Crystal & Space group & System & Functional & Result & experiment \\
\hline
BaCa4Te3Se2 & Cm, #8 & +2.4% biaxial strain in the (010) plane & HSE & calculated minimum vertical band gap 2.706 eV; harmonic mean of the directional hole effective masses 0.388 m_e; E_strain 8.687 meV per atom; mean in-plane stress (negative in compression) 1.756 GPa & - \\
RbNiO6I & P312, #149 & on the lattice of KNiO6I & HSE & calculated minimum vertical band gap 3.253 eV & - \\
YGaB2O6 & R-3, #148 & - & HSE & calculated minimum vertical band gap 7.192 eV & - \\
CsRb3P2Br10 & Pmm2, #25 & on the lattice of CsRb3P2Cl10 & DD-PBE0 & calculated minimum vertical band gap 3.971 eV & - \\
Zn2AlBiO6 & R3 & - & DSH & calculated minimum vertical band gap 2.781 eV; optical transition energy (median) 9.226 eV & - \\
RuO4 & C2/c & at 3 GPa & GW (G0W0@r2SCAN) & calculated minimum vertical band gap 4.418 eV & - \\
RbN3 & R-3m, #166 & - & HSEsol & calculated minimum vertical band gap 5.567 eV & - \\
tetragonal Pb3O4 & - & -3.6% uniaxial strain along [110], other dimensions held & HSE & calculated minimum vertical band gap 2.106 eV & - \\
Si2H7NS & Cc, #9 & +0.75% biaxial strain in the (001) plane & HSE & calculated minimum vertical band gap 4.062 eV & - \\
Rb2InGaAs2O & Cm, #8 & at 4 GPa & HSE & calculated minimum vertical band gap 2.019 eV & - \\
Hg3Pb4S3Se4 & R3m, #160 & - & HSE & calculated minimum vertical band gap 0.949 eV & - \\
Ca4Bi2O & I4/mmm, #139 & +1.5% biaxial strain in the (100) plane & AM05 & calculated minimum vertical band gap 1.075 eV & - \\
zircon-type BiVO4 & - & +0.75% uniaxial strain along [001] & HSE & calculated minimum vertical band gap 3.850 eV; E_strain 0.529 meV per atom; uniaxial stress σ (positive in tension) 1.665 GPa & - \\
SrS3 & Aea2, #41 & - & B3LYP & calculated minimum vertical band gap 2.606 eV & - \\
Ba3SiS4O & R3m & at 2 GPa & HSE & calculated minimum vertical band gap 3.857 eV & - \\
LiCd2InSe4 & I-42m, #121 & -1.5% biaxial strain in the (001) plane & r²SCAN & calculated minimum vertical band gap 1.607 eV & - \\
ordered W0.75Mo0.25O3 & I4mm, #107 & +2% biaxial strain in the (110) plane & GW (G0W0@r2SCAN) & calculated minimum vertical band gap 1.105 eV & - \\
C6H7BrO3 & P1, #1 & - & HSE06+D3 & calculated minimum vertical band gap 6.302 eV & - \\
chalcopyrite AgAlSe2 & I-42d, #122 & +1% biaxial strain in the (001) plane, other dimensions held & DD-RSH-CAM & calculated minimum vertical band gap 2.615 eV & unstrained AgAlSe2 (I-42d): band gap = 2.5 eV \\
PbMg2Cl6 & P-31m, #162 & - & HSE & calculated minimum vertical band gap 5.274 eV; optical transition energy (median) 10.64 eV & - \\
Pb6SSeTe4 & Cm, #8 & - & HSE & calculated minimum vertical band gap 1.062 eV & - \\
C40 CrSi2 & - & - & TASK & calculated minimum vertical band gap 0.841 eV & smallest direct gap = 0.67 eV (optical absorption) \\
SiGeO4 & Cmmm & - & SCAN & calculated minimum vertical band gap 3.784 eV & - \\
LaBiO3 & C2/m & - & HSE & calculated minimum vertical band gap 3.855 eV; harmonic mean of the directional hole effective masses 2.134 m_e & - \\
Ba2TlNbO6 & Fm-3m, #225 & - & GGA-PBEsol & calculated minimum vertical band gap 2.535 eV & - \\
ordered Cd0.8Zn0.2Se & I-4, #82 & - & r2SCANh & calculated minimum vertical band gap 1.659 eV & - \\
CsBe4P3 & P4/mmm, #123 & - & HSE & calculated minimum vertical band gap 1.564 eV & - \\
KFeO3 & R-3, #148 & - & SOGGA & calculated minimum vertical band gap 0.782 eV & - \\
spinel TiS2 & - & - & HSE12s & calculated minimum vertical band gap 0.332 eV & - \\
HfSn2S6 & P-31m, #162 & - & PBE0 & calculated minimum vertical band gap 2.494 eV & - \\
SiS2 & P63/mmc & - & HSE06+D3(BJ) & calculated minimum vertical band gap 1.271 eV & - \\
SnTeS4 & P2/m, #10 & +4.5% shear strain between [100] and [010] & HSE06+D3 & calculated minimum vertical band gap 1.692 eV; E_strain 0.781 meV per atom; shear component of the stress tensor 0.228 GPa & - \\